Calculated properties

- hexagonal Cu3Ga(10-10) surface in P6_3/mmc: RPBE (remark: relaxed again to a volume 8% larger than its try's) ΔE_H (RPBE) -0.03 eV, CH3 adsorption energy (RPBE) 1.09 eV, RPBE adsorption energy of H relative to that of CH3 -1.12 eV
- CoNiSi in Pnma, (013) surface: RPBE ΔE_C (RPBE) 2.27 eV, ΔE_O (RPBE) -0.16 eV, RPBE adsorption energy of C relative to that of O 2.43 eV
- K2Cd2O3 in P21/c: r²SCAN+rVV10 total magnetic moment per atom 0.00 μ_B/atom
- hexagonal ScIr6P4(10-10) surface in P-6: PET-MAD transition-state energy for CO dissociation (MLIP energies and geometries) 0.59 eV, non-dissociative CO adsorption energy for structures optimised and evaluated with a machine-learning interatomic potential -2.31 eV, machine-learned force field (MLFF) energy of side-by-side CO dissociation products at MLFF-optimized geometries 0.10 eV
- tetragonal PdGa5 in I4/mcm: DFT-r2SCAN E_form -0.22 eV atom⁻¹
- orthorhombic Li6Sr3Ta2O11 in Pmma: DFT-r2SCAN ρ 5.47 g/cm³, ΔE vs. competing phases -9 meV/atom, E_coh per atom 5.63 eV atom⁻¹
- alpha-PbO2-type GeO2 in Pbcn: PBEsol, on the structure from r²SCAN PBEsol high-frequency dielectric constant 4.51 [experiment: GeO2 (P42/mnm): electronic permittivity 4.1 (in the basal plane)]
- Si: the Si(001) surface with 2 Cl and 1 Si added, structure 3675d6: our DFT code (PBEsol) energy relative to the initial configuration 1.11 eV
- monoclinic Cd4GeSe6 in Cc: r²SCAN+rVV10 ρ 5.69 g/cm³, ΔE vs. competing phases 1 meV/atom, E_coh per atom 2.94 eV atom⁻¹ [experiment: density 5.57 g/cm³ (monoclinic, experimental density)]
- LaCu in Pm-3m: DFT-r2SCAN E_form -0.11 eV atom⁻¹
- Ga2In2As3Sb with −2% applied strain: golden rule with model ε(q) on k·p from HSE with spin-orbit coupling, exact exchange interpolated by composition log10(direct Auger coefficient C_n) -27.27 cm⁶/s, direct hole Auger coefficient Cp (log10) -26.64 cm⁶/s
- δ-LiAlO2, neutral aluminum vacancy defect, Al-rich: DFT-r2SCAN defect formation enthalpy ΔH_f 12.82 eV
- rhombohedral Na4TeI2 in R-3m: r²SCAN+rVV10 E_form -1.24 eV atom⁻¹
- La2Si in I4/mcm: DFT-PBE largest atom-resolved magnetic moment 0.19 μB, magnetization 0.13 T, absolute value of the spin polarization at E_F 14 %, energy by which FM order is favored over the best competing order 2 meV per magnetic atom
- SnO grown at 400 °C (anion share 1) with K at a doping level of 10^17.5 cm⁻³: VASP (PBEsol with hybrid band edges) (remark: in holes, at the solubility limit) log10 of the maximum achievable doping in cm⁻³ 17.16
- trigonal Gd6N in P-31m: DFT-r2SCAN largest atom-resolved magnetic moment 7.15 μB, magnetization 0.00 T, absolute value of the spin polarization at E_F 0.0 %, energy by which FM order is favored over the best competing order -13 meV per magnetic atom